Computed values

Within SG4, the (101) surface of Zr4ZnSb (P4/mcc) (4.3 Å film) is found to have a computed E$_{gap}$ of 0.00 eV.
Within HSE06, the (11$\bar{2}$0) surface plane of magnesium lanthanum niobium oxide MgLa$_2$NbO$_6$ (#148) (5.7 Å slab) is found to have a computed E$_{gap}$ of 0.33 eV.
The (100) surface plane of La-Zr-Ir compound LaZr$_2$Ir$_2$ (#139) (4.5 Å slab) was studied in HSE06, where its computed E$_{gap}$ equals 0.00 eV.
Within HSE06, SrH4N2 (I41/amd) is found to have a computed E$_{gap}$ of 3.76 eV.
The (101) surface plane of OsK$_2$O$_2$Cl$_4$ (#139) (16.3 Å slab) was studied in HISS (remark: doubtful: the cells may differ in a second way, such as a distortion that only some of them made, so their differences needn't come from the stated change), where its computed E$_{gap}$ equals 4.17 eV.
The (100) surface plane of In$_5$P$_3$As$_2$ (#5) (4.7 Å slab) was studied in HSE06, where its computed E$_{gap}$ equals 0.00 eV. Measurements on In5P3As2 (alloy, F-43m) find a band gap of 0.93 eV (film, 4 K, photoluminescence).
Within HSE06, the (010) surface of Zr2CoSi (Pmc21) (5.3 Å film) is found to have a computed E$_{gap}$ of 0.00 eV.
CaZn2Bi2 (P-3m1) was studied in vdW-DF3-opt2, where its computed E$_{gap}$ equals 0.00 eV.
The (101) surface plane of scandium titanium phosphide ScTiP (#129) (13.1 Å slab) was studied in r2SCAN, where its computed E$_{gap}$ equals 0.00 eV.
the tantalum vanadium iron phosphide TaV$_3$Fe$_4$P$_4$ (#6) was studied in r2SCAN, where its computed E$_{gap}$ equals 0.00 eV.
A two-dimensional structure of InSiS$_3$ (#162) (thickness of 2 layers) was studied in rev-vdW-DF2, where its computed E$_{gap}$ equals 1.54 eV.
Within HSE06+D3(BJ), a two-dimensional structure of NbSe$_2$IBr (#2) (thickness of 2 layers) is found to have a computed E$_{gap}$ of 1.90 eV.
Within HSE06, the (10$\bar{1}$0) surface plane of hafnium tantalum gallium carbide HfTaGaC (#164) (13.7 Å slab) is found to have a computed E$_{gap}$ of 0.00 eV.
Within OFR2, the (100) surface plane of Co-Al compound CoAl$_3$ (#136) (15.5 Å slab) is found to have a computed E$_{gap}$ of 0.00 eV.
Within r²SCAN+rVV10, the (10$\bar{1}$0) surface plane of Zr-Nb-Mn compound ZrNbMn$_4$ (#164) (4.2 Å slab) is found to have a computed E$_{gap}$ of 0.00 eV.
Within HISS, the (100) surface plane of lanthanum nickel germanide La$_3$Ni$_2$Ge$_2$ (#71) (8.5 Å slab) is found to have a computed E$_{gap}$ of 0.00 eV.
The (001) surface plane of V-Ni compound V$_2$Ni$_3$ (#63) (8.2 Å slab) was studied in HSE06, where its computed E$_{gap}$ equals 0.00 eV.
The (010) surface plane of rubidium copper tantalum selenide Rb$_2$CuTaSe$_4$ (#70) (17.3 Å slab) was studied in HISS, where its computed E$_{gap}$ equals 2.55 eV.
Within PBEsol, barium tetrathiophosphate (Ba$_3$P$_2$S$_8$) (#164) is found to have a computed E$_{gap}$ of 1.69 eV.
Within N12, the barium scandium oxide Ba$_3$ScO (#221) is found to have a computed E$_{gap}$ of 0.00 eV.
The (11$\bar{2}$0) surface plane of K$_3$Cl$_2$I (#164) (9.2 Å slab) was studied in HLE16, where its computed E$_{gap}$ equals 4.72 eV.
Within evGW0@r²SCAN, HfCs$_2$BrCl$_4$I (#107) is found to have a computed E$_{gap}$ of 6.05 eV.
Within HSE06, a slab cut parallel to the (110) plane of Ta-Nb-W-Mo compound TaNbWMo (ca. 9 Å thick, outermost molybdenum exchanged for cobalt) is found to have a computed E$_{gap}$ of 0.00 eV.
Within HSE06, a slab cut parallel to the (0001) plane of Ag-Ga compound Ag$_3$Ga$_2$ (ca. 11 Å thick, outermost gallium exchanged for indium) is found to have a computed E$_{gap}$ of 0.00 eV.
Cu$_3$CaSi$_3$GeO$_{12}$ (#148) was studied in GAM, where its computed E$_{gap}$ equals 0.66 eV.
The (311) surface plane of platinum (Pt) (4.7 Å slab) was studied in LDA, where its computed E$_{gap}$ equals 0.00 eV. Measurements on bulk Pt (Fm-3m) find a band gap of 0 eV (a metal, no gap).
CuAg (Pmma) was studied in SCAN, where its computed E$_{gap}$ equals 0.00 eV.
A slab cut parallel to the (100) plane of palladium(IV) fluoride (PdF$_4$) (ca. 12 Å thick, outermost fluorine exchanged for chlorine) was studied in vdW-DF3-opt2 (remark: doubtful: the gap is so narrow that the bands may be crossed or inverted), where its computed E$_{gap}$ equals 0.02 eV.
Within HSE06, the (010) surface plane of yttrium monocarbide (YC) (#12) (8.7 Å slab) is found to have a computed E$_{gap}$ of 0.00 eV.
The (010) surface plane of Ag-Al compound Ag$_2$Al (#8) (7.3 Å slab) was studied in HISS, where its computed E$_{gap}$ equals 0.00 eV.
The (111) surface of Ca2Rh (Fm-3m) (15.7 Å film) was studied in HSEsol, where its computed E$_{gap}$ equals 0.00 eV.
the lithium praseodymium antimonide Li3PrSb2 (P-3m1, trigonal) was studied in r2SCAN, where its computed E$_{gap}$ equals 0.00 eV.